Calculated properties

Within HSE, orthorhombic CrAs is found to have a modulus of elasticity in shear (isotropic) of 65.2 GPa, a polycrystalline elastic modulus E of 161 GPa, an isotropic Poisson ratio ν of 0.235, a single-crystal elastic constant C11 of 178 GPa, a single-crystal elastic constant C12 of 71.2 GPa and a single-crystal elastic constant C13 of 68.2 GPa. geikielite (MgTiO3) (R-3) was studied in BLYP, where its modulus of elasticity in shear (isotropic) equals 80.6 GPa, its polycrystalline elastic modulus E equals 205 GPa, its isotropic Poisson ratio ν equals 0.275, its single-crystal elastic constant C11 equals 301 GPa, its single-crystal elastic constant C12 equals 122 GPa and its single-crystal elastic constant C13 equals 72.9 GPa. Within optB86b-vdW, zinc-blende GaAs is found to have a modulus of elasticity in shear (isotropic) of 41.6 GPa, a polycrystalline elastic modulus E of 103 GPa, an isotropic Poisson ratio ν of 0.235, a single-crystal elastic constant C11 of 103 GPa, a single-crystal elastic constant C12 of 45.3 GPa and a single-crystal elastic constant C13 of 45.3 GPa. Experimentally, it has a shear modulus of 46.6 GPa, a Young's modulus of 120 GPa (zincblende), a Poisson's ratio of 0.24, a C11 of 118.8 GPa (single crystal, 293 K, ultrasonic) and a C12 of 53.8 GPa (cubic, single crystal). Within r2SCAN0, MgAl2O4 spinel is found to have a modulus of elasticity in shear (isotropic) of 113 GPa, a polycrystalline elastic modulus E of 287 GPa, an isotropic Poisson ratio ν of 0.276, a single-crystal elastic constant C11 of 301 GPa, a single-crystal elastic constant C12 of 170 GPa and a single-crystal elastic constant C13 of 170 GPa. When MgAl2O4 (Fd-3m) is measured, the shear modulus is 108.3 GPa (spinel, single crystal, 298 K, natural crystal, isotropic Hashin-Shtrikman average of single-crystal constants, rectangular parallelepiped resonance), the Young's modulus is 238 GPa (spinel, ceramic, 298 K), the Poisson's ratio is 0.27 (294 K, impulse excitation of vibration), the C11 is 279 GPa (spinel, single crystal, 298 K) and the C12 is 154.91 GPa (spinel, single crystal, 298 K, adiabatic, synthetic crystal, ultrasonic pulse-superposition). Within AM05, hcp Ru is found to have a modulus of elasticity in shear (isotropic) of 221 GPa, a polycrystalline elastic modulus E of 548 GPa, an isotropic Poisson ratio ν of 0.241, a single-crystal elastic constant C11 of 639 GPa, a single-crystal elastic constant C12 of 207 GPa and a single-crystal elastic constant C13 of 191 GPa. As measured, it has a shear modulus of 172 GPa, a Young's modulus of 414 GPa (hcp, 293 K, static), a Poisson's ratio of 0.25 (hcp), a C11 of 562.6 GPa (hcp, single crystal, 298 K), a C12 of 187.8 GPa (hcp) and a C13 of 168.2 GPa (hcp). zinc-blende InP (F-43m, no. 216) was studied in r2SCAN+D4, where its modulus of elasticity in shear (isotropic) equals 34.4 GPa, its polycrystalline elastic modulus E equals 88.8 GPa, its isotropic Poisson ratio ν equals 0.289, its single-crystal elastic constant C11 equals 99.8 GPa, its single-crystal elastic constant C12 equals 55.5 GPa and its single-crystal elastic constant C13 equals 55.5 GPa. As measured, InP (F-43m) has a shear modulus of 33 GPa, a Young's modulus of 86 GPa, a Poisson's ratio of 0.36, a C11 of 101.1 GPa and a C12 of 58 GPa (cubic, single crystal, 298 K). MgCr2O4 (Cmcm) was studied in BLYP, where its modulus of elasticity in shear (isotropic) equals 82.9 GPa, its polycrystalline elastic modulus E equals 214 GPa, its isotropic Poisson ratio ν equals 0.292, its single-crystal elastic constant C11 equals 322 GPa, its single-crystal elastic constant C12 equals 107 GPa and its single-crystal elastic constant C13 equals 67.1 GPa. half-Heusler HfCoSb was studied in r2SCAN+D3, where its modulus of elasticity in shear (isotropic) equals 95.0 GPa, its polycrystalline elastic modulus E equals 237 GPa, its isotropic Poisson ratio ν equals 0.250, its single-crystal elastic constant C11 equals 312 GPa, its single-crystal elastic constant C12 equals 81.3 GPa and its single-crystal elastic constant C13 equals 81.3 GPa. When HfCoSb (F-43m) is measured, the Young's modulus is 192 GPa (half-Heusler, polycrystal, spark plasma sintered, PEM). Within r2SCAN+D3, C15 ZrMo2 (Fd-3m, no. 227) is found to have a modulus of elasticity in shear (isotropic) of 62.1 GPa, a polycrystalline elastic modulus E of 169 GPa, an isotropic Poisson ratio ν of 0.360, a single-crystal elastic constant C11 of 273 GPa, a single-crystal elastic constant C12 of 165 GPa and a single-crystal elastic constant C13 of 165 GPa. Measurements on ZrMo2 (Fd-3m) find a shear modulus of 66.1 GPa (C15 Laves, polycrystal, sample with 5% Mo, corrected for porosity, ultrasonic pulse-echo). α-AgGaO2 (R-3m) was studied in revTPSS, where its modulus of elasticity in shear (isotropic) equals 40.6 GPa, its polycrystalline elastic modulus E equals 112 GPa, its isotropic Poisson ratio ν equals 0.377, its single-crystal elastic constant C11 equals 241 GPa, its single-crystal elastic constant C12 equals 85.4 GPa and its single-crystal elastic constant C13 equals 81.8 GPa. Within HSE, Co3O4 (Fd-3m, no. 227) is found to have a modulus of elasticity in shear (isotropic) of 97.6 GPa, a polycrystalline elastic modulus E of 257 GPa, an isotropic Poisson ratio ν of 0.316, a single-crystal elastic constant C11 of 326 GPa, a single-crystal elastic constant C12 of 186 GPa and a single-crystal elastic constant C13 of 186 GPa. Experimentally, it has a shear modulus of 83.7 GPa (polycrystal, 295 K, resonant ultrasound spectroscopy), a Young's modulus of 219 GPa (polycrystal, 295 K, resonant ultrasound spectroscopy) and a Poisson's ratio of 0.308 (polycrystal, 295 K, resonant ultrasound spectroscopy). Ba2YCu3O7 (Pmmm) was studied in GGA-PBE, where its modulus of elasticity in shear (isotropic) equals 53.9 GPa, its polycrystalline elastic modulus E equals 139 GPa, its isotropic Poisson ratio ν equals 0.289, its single-crystal elastic constant C11 equals 210 GPa, its single-crystal elastic constant C12 equals 116 GPa and its single-crystal elastic constant C13 equals 60.3 GPa. Experiment gives it a shear modulus of 38.5 GPa (291 K, bulk YBCO with microcracks), a Young's modulus of 157.9 GPa (powder, 0 K, ultrasonic pulse-echo) and a Poisson's ratio of 0.163 (4.2% porosity). Within revTPSS, siderite (FeCO3) is found to have a modulus of elasticity in shear (isotropic) of 45.9 GPa, a polycrystalline elastic modulus E of 122 GPa, an isotropic Poisson ratio ν of 0.329, a single-crystal elastic constant C11 of 221 GPa, a single-crystal elastic constant C12 of 111 GPa and a single-crystal elastic constant C13 of 79.9 GPa. When it is measured, the shear modulus is 51 GPa (siderite, isotropic polycrystal average), the Poisson's ratio is 0.32 (siderite, isotropic polycrystal average), the C11 is 229 GPa (by Brillouin spectroscopy), the C12 is 112 GPa (by Brillouin spectroscopy) and the C13 is 75 GPa (by Brillouin spectroscopy). When FeCO3 (siderite, R-3c) is measured, the Young's modulus is 125 GPa (film, 298 K, average, polycrystalline corrosion scale grown on carbon steel, Vickers micro-indentation). hexagonal CrH (P63/mmc) was studied in BEEF-vdW, where its modulus of elasticity in shear (isotropic) equals 157 GPa, its polycrystalline elastic modulus E equals 388 GPa, its isotropic Poisson ratio ν equals 0.235, its single-crystal elastic constant C11 equals 427 GPa, its single-crystal elastic constant C12 equals 163 GPa and its single-crystal elastic constant C13 equals 139 GPa. Ti2CS (P63/mmc) was studied in BEEF-vdW, where its modulus of elasticity in shear (isotropic) equals 132 GPa, its polycrystalline elastic modulus E equals 318 GPa, its isotropic Poisson ratio ν equals 0.200, its single-crystal elastic constant C11 equals 326 GPa, its single-crystal elastic constant C12 equals 93.5 GPa and its single-crystal elastic constant C13 equals 99.3 GPa. When it is measured, the shear modulus is 128 GPa (hexagonal MAX phase, polycrystal, 298 K, sound velocities), the Young's modulus is 292 GPa (hexagonal MAX phase, polycrystal, 298 K, sound velocities) and the Poisson's ratio is 0.16 (ultrasonic pulse-echo sound velocities). Ti5Si3 (P63/mcm) was studied in r2SCAN+D4, where its modulus of elasticity in shear (isotropic) equals 104 GPa, its polycrystalline elastic modulus E equals 254 GPa, its isotropic Poisson ratio ν equals 0.218, its single-crystal elastic constant C11 equals 306 GPa, its single-crystal elastic constant C12 equals 118 GPa and its single-crystal elastic constant C13 equals 55.5 GPa. In the lab, it shows a shear modulus of 96 GPa (single crystal, Hill average of elastic constants measured by resonance), a Young's modulus of 235 GPa (polycrystal, nanoindentation at 50 mN), a Poisson's ratio of 0.22 (hexagonal D88 (Mn5Si3 type), single crystal, derived from measured single-crystal elastic constants), a C11 of 285 GPa (hexagonal Ti5Si3, 298 K), a C12 of 106 GPa (single crystal, rectangular parallelepiped resonance) and a C13 of 53.4 GPa (single crystal, rectangular parallelepiped resonance). rutile MnF2 (P4_2/mnm, no. 136) was studied in optB86b-vdW, where its modulus of elasticity in shear (isotropic) equals 26.8 GPa, its polycrystalline elastic modulus E equals 73.2 GPa, its isotropic Poisson ratio ν equals 0.366, its single-crystal elastic constant C11 equals 103 GPa, its single-crystal elastic constant C12 equals 84.6 GPa and its single-crystal elastic constant C13 equals 75.0 GPa. Measurements on it find a shear modulus of 30.8 GPa (rutile, 298 K, Hill average from single-crystal elastic constants, ultrasonic pulse), a Poisson's ratio of 0.346 (rutile, 298 K, Hill average from single-crystal elastic constants, ultrasonic pulse), a C11 of 105 GPa (single crystal, 200 K, ultrasonic velocity), a C12 of 79.7 GPa (295 K, average of earlier room-temperature measurements) and a C13 of 70.7 GPa (rutile, single crystal, 300 K, ultrasonic velocity). Within RPBE, B1 ZrN is found to have a modulus of elasticity in shear (isotropic) of 142 GPa, a polycrystalline elastic modulus E of 355 GPa, an isotropic Poisson ratio ν of 0.252, a single-crystal elastic constant C11 of 499 GPa, a single-crystal elastic constant C12 of 108 GPa and a single-crystal elastic constant C13 of 108 GPa. When it is measured, the shear modulus is 153 GPa (rock salt, average shear modulus), the Young's modulus is 392 GPa (polycrystal, sound velocity), the Poisson's ratio is 0.25, the C11 is 471 GPa (rock salt) and the C12 is 88 GPa (295 K, neutron scattering). Eu3Fe5O12 (Ia-3d, no. 230) was studied in GGA-PBEsol, where its modulus of elasticity in shear (isotropic) equals 56.2 GPa, its polycrystalline elastic modulus E equals 149 GPa, its isotropic Poisson ratio ν equals 0.322, its single-crystal elastic constant C11 equals 212 GPa, its single-crystal elastic constant C12 equals 103 GPa and its single-crystal elastic constant C13 equals 103 GPa. In experiments on it, the shear modulus is 74.5 GPa (garnet, 298 K, Hill average of single-crystal stiffnesses), the Young's modulus is 192.6 GPa (garnet, 298 K, Hill average of single-crystal stiffnesses), the Poisson's ratio is 0.293 (garnet, 298 K, Hill average of single-crystal stiffnesses), the C11 is 251 GPa (garnet, single crystal, 300 K) and the C12 is 107 GPa (garnet, single crystal, 300 K). α-Ta was studied in AM05, where its modulus of elasticity in shear (isotropic) equals 68.4 GPa, its polycrystalline elastic modulus E equals 185 GPa, its isotropic Poisson ratio ν equals 0.353, its single-crystal elastic constant C11 equals 283 GPa, its single-crystal elastic constant C12 equals 172 GPa and its single-crystal elastic constant C13 equals 172 GPa. Measurements on Ta (Im-3m) find a shear modulus of 69.2 GPa (bcc, polycrystal, 298 K), a Young's modulus of 190 GPa (wire, 0.08 mm diameter), a Poisson's ratio of 0.35 (bcc, soft annealed), a C11 of 267 GPa (single crystal, 300 K) and a C12 of 157.4 GPa (single crystal, 300 K). Within r2SCAN+rVV10, Ta4AlC3 MAX phase is found to have a modulus of elasticity in shear (isotropic) of 161 GPa, a polycrystalline elastic modulus E of 399 GPa, an isotropic Poisson ratio ν of 0.236, a single-crystal elastic constant C11 of 468 GPa, a single-crystal elastic constant C12 of 162 GPa and a single-crystal elastic constant C13 of 155 GPa. In experiments on Ta4AlC3 (P63/mmc), the shear modulus is 132 GPa, the Young's modulus is 324 GPa and the Poisson's ratio is 0.23 (β). AgAuTe4 (P2/c) was studied in r2SCAN+rVV10, where its modulus of elasticity in shear (isotropic) equals 21.0 GPa, its polycrystalline elastic modulus E equals 52.8 GPa, its isotropic Poisson ratio ν equals 0.257, its single-crystal elastic constant C11 equals 64.9 GPa, its single-crystal elastic constant C12 equals 27.8 GPa and its single-crystal elastic constant C13 equals 24.2 GPa. Mg10Si3O14(OH)4 (Pnn2) was studied in LAK, where its modulus of elasticity in shear (isotropic) equals 102 GPa, its polycrystalline elastic modulus E equals 250 GPa, its isotropic Poisson ratio ν equals 0.231, its single-crystal elastic constant C11 equals 286 GPa, its single-crystal elastic constant C12 equals 69.3 GPa and its single-crystal elastic constant C13 equals 98.2 GPa. In experiments on Mg10Si3O14(OH)4 (superhydrous B, Pnnm), the shear modulus is 96.99 GPa (Hill average of single-crystal elastic constants) and the Poisson's ratio is 0.24 (Hill average of single-crystal elastic constants). Within optB88-vdW, pyrite-type PtSb2 (Pa-3, no. 205) is found to have a modulus of elasticity in shear (isotropic) of 54.1 GPa, a polycrystalline elastic modulus E of 138 GPa, an isotropic Poisson ratio ν of 0.275, a single-crystal elastic constant C11 of 205 GPa, a single-crystal elastic constant C12 of 50.8 GPa and a single-crystal elastic constant C13 of 50.8 GPa. As measured, PtSb2 (Pa-3) has a C11 of 260 GPa (pyrite, single crystal, 298 K, ultrasonic pulse-echo) and a C12 of 68 GPa (pyrite, single crystal, 298 K, ultrasonic pulse-echo).